Simulation summary

Sr6CuN in C2/m, with the lattice vectors of Sr6AuN | PET-MAD-S 1.6 (machine-learned potential) (remark: without LO-TO splitting) | highest phonon wavenumber at q = 0 (without LO–TO splitting): 258 1/cm
Mg2LaAs2 in P-3m1 | DFT (PBEsol) (remark: without LO-TO splitting) | highest phonon wavenumber at q = 0 (without LO–TO splitting): 274 1/cm
Zr2Se3Te in P-6m2 | rVV10 (remark: without LO-TO splitting) | highest phonon wavenumber at q = 0 (without LO–TO splitting): 237 1/cm
Sr2GeSe4 in P21/m | DFT (PBEsol) (remark: without LO-TO splitting) | highest phonon wavenumber at q = 0 (without LO–TO splitting): 291 1/cm
Cu2S in Cmcm | DFT (PBEsol) (remark: without LO-TO splitting) | highest phonon wavenumber at q = 0 (without LO–TO splitting): 398 1/cm
In3GaP4 in P-4m2 | HSE06 hybrid DFT (remark: without LO-TO splitting) | highest phonon wavenumber at q = 0 (without LO–TO splitting): 355 1/cm
VPtAl in F-43m | PET-MAD-S 1.6 (machine-learned potential) (remark: without LO-TO splitting) | highest phonon wavenumber at q = 0 (without LO–TO splitting): 307 1/cm
CuHg2GaS4 in I-4 | r2SCAN meta-GGA (remark: without LO-TO splitting) | highest phonon wavenumber at q = 0 (without LO–TO splitting): 339 1/cm
BaSrPdAg in Amm2, -2% (001) biaxial strain | DFT (PBEsol) (remark: without LO-TO splitting) | highest phonon wavenumber at q = 0 (without LO–TO splitting): 130 1/cm
Be2SbN3 in Cmc21, at p = 10 GPa | r²SCAN+D3(BJ) (remark: without LO-TO splitting) | highest phonon wavenumber at q = 0 (without LO–TO splitting): 828 1/cm
K2ZnPbO4 in P2/m | HSE06 hybrid DFT (remark: without LO-TO splitting) | highest phonon wavenumber at q = 0 (without LO–TO splitting): 533 1/cm
Sr2N2Cl in C2/c | HISS (remark: without LO-TO splitting) | highest phonon wavenumber at q = 0 (without LO–TO splitting): 1366 1/cm
In3AlAs3Sb in Pmm2 | DFT (PBEsol) (remark: without LO-TO splitting) | highest phonon wavenumber at q = 0 (without LO–TO splitting): 331 1/cm
CaO in P63/mmc | DFT-LDA (remark: without LO-TO splitting) | highest phonon wavenumber at q = 0 (without LO–TO splitting): 541 1/cm [experiment: CaO (Fm-3m): highest zone-centre phonon 311 cm⁻¹]
Rb2ZnSnTe4 in I-42m | PET-OMAD-S (machine-learned potential) (remark: without LO-TO splitting) | highest phonon wavenumber at q = 0 (without LO–TO splitting): 196 1/cm
Mg2ZnS3 in Cc | HSE06 hybrid DFT (remark: without LO-TO splitting) | highest phonon wavenumber at q = 0 (without LO–TO splitting): 353 1/cm
BaSrAgBi in F-43m, +1.5% (111) biaxial strain | r2SCAN meta-GGA (remark: without LO-TO splitting) | highest phonon wavenumber at q = 0 (without LO–TO splitting): 98 1/cm
rhombohedral KNbO3 in R3m, -0.75% uniaxial strain along [1-100] | r2SCAN meta-GGA (remark: without LO-TO splitting) | highest phonon wavenumber at q = 0 (without LO–TO splitting): 602 1/cm [experiment: unstrained KNbO3 (R3m): highest zone-centre phonon 600 cm⁻¹ (A1(TO) frequency)]
Ge2TeSe6 in C2/m | rVV10 (remark: without LO-TO splitting) | highest phonon wavenumber at q = 0 (without LO–TO splitting): 243 1/cm
BaO3 in Aea2, at 7.5 GPa | DFT (PBEsol) (remark: without LO-TO splitting) | highest phonon wavenumber at q = 0 (without LO–TO splitting): 944 1/cm
MgAuAs in P63mc | DFT (PBEsol) (remark: without LO-TO splitting) | highest phonon wavenumber at q = 0 (without LO–TO splitting): 217 1/cm
Hf2VMo2 in R-3m, ε_[11-20] = +2.4%, uniaxial | r2SCAN meta-GGA (remark: without LO-TO splitting) | highest phonon wavenumber at q = 0 (without LO–TO splitting): 219 1/cm
Ga2AlInAs3Sb in Cm | r2SCAN meta-GGA (remark: without LO-TO splitting) | highest phonon wavenumber at q = 0 (without LO–TO splitting): 355 1/cm
cubic spinel CdIn2O4, ε_[001] = +0.5%, uniaxial | r2SCAN meta-GGA (remark: without LO-TO splitting) | highest phonon wavenumber at q = 0 (without LO–TO splitting): 601 1/cm
YZr2N3 in I4/mmm, +1% (001) biaxial strain | HSE06 hybrid DFT (remark: without LO-TO splitting) | highest phonon wavenumber at q = 0 (without LO–TO splitting): 527 1/cm
HfTi2CuAu2Al3 in Amm2 | SevenNet-0 (machine-learned potential) (remark: without LO-TO splitting) | highest phonon wavenumber at q = 0 (without LO–TO splitting): 319 1/cm
Hf2Au3Li in P4mm | MACE-MPA-0 (machine-learned potential) (remark: without LO-TO splitting) | highest phonon wavenumber at q = 0 (without LO–TO splitting): 435 1/cm
Sr3NF3 in P21/m, with the lattice vectors of Ba3NF3 | HSE06 hybrid DFT (remark: without LO-TO splitting) | highest phonon wavenumber at q = 0 (without LO–TO splitting): 416 1/cm
Na2HgSiSSe3 in Cm | r2SCAN meta-GGA (remark: without LO-TO splitting) | highest phonon wavenumber at q = 0 (without LO–TO splitting): 512 1/cm
Y2MnV3Al4C2 in Fmmm | MACE-MPA-0 (machine-learned potential) (remark: not the ground state; without LO-TO splitting) | highest phonon wavenumber at q = 0 (without LO–TO splitting): 638 1/cm
Ca3TaO4 in P2/c | r2SCAN meta-GGA (remark: without LO-TO splitting) | highest phonon wavenumber at q = 0 (without LO–TO splitting): 481 1/cm
SrAg2SnGe in Imm2 | PET-OMat-S (machine-learned potential) (remark: without LO-TO splitting) | highest phonon wavenumber at q = 0 (without LO–TO splitting): 195 1/cm